Ga8Se5S3 [Cm, monoclinic], (100)-plane biaxial strain: -1.2%; PBE+D3(BJ); volume per atom 23.1 Å³/atom
W2SeTe3 [P3m1, trigonal]; LDA (remark: doubtful: it includes the strain energy of another functional's geometry); E_f -0.15 eV atom⁻¹
MgFe2O4 [I41/amd, tetragonal], -1.6% uniaxial strain parallel to [100]; HSE06; highest spin magnetic moment among all atomic sites 4.215 μB [lab value: MgFe2O4 (spinel, Fd-3m): ordered moment = 3.89 μB (for Fe, Fe3+ on tetrahedral A site, 14 mol% Mg on A sites, neutron diffraction)]
C15 NaPt2 [Fd-3m]; PBE; lattice parameter a 7.577 Å; calculated density 12.62 g/cm^3; nearest-neighbor distance averaged over all atoms 2.833 Å [lab value: a = 7.48 Å (C15 Cu2Mg type)]
hcp Sn [P63/mmc]; r2SCAN; calculated density 7.288 g/cm^3; nearest-neighbor distance averaged over all atoms 3.334 Å; lattice parameter a 3.406 Å; unit-cell parameter c 5.385 Å; shortest Sn nearest-neighbor distance 3.334 Å [lab value: Sn (white tin (β, body-centred tetragonal), I41/amd): density = 7.3 g/cm³]
3R-WSe2 [R3m, rhombohedral]; HSE06@PBE; computed band-gap energy 1.41 eV [lab value: WSe2 (2H, P63/mmc): band gap = 1.2 eV]
CoCu2 [C2/m, monoclinic]; EAM (force field); lowest optical-branch frequency at the BZ center (negative for an imaginary mode) 143.0 cm⁻¹
AuNi3 [R-3m, rhombohedral]; PBEsol; density of states within about 0.2 eV of the Fermi energy 1.491 states/eV per atom; average band velocity magnitude at E_F 2.336 10⁵ m/s; spin polarisation of the electronic states near the Fermi level -76.03 %; highest spin magnetic moment among all atomic sites 0.722 μB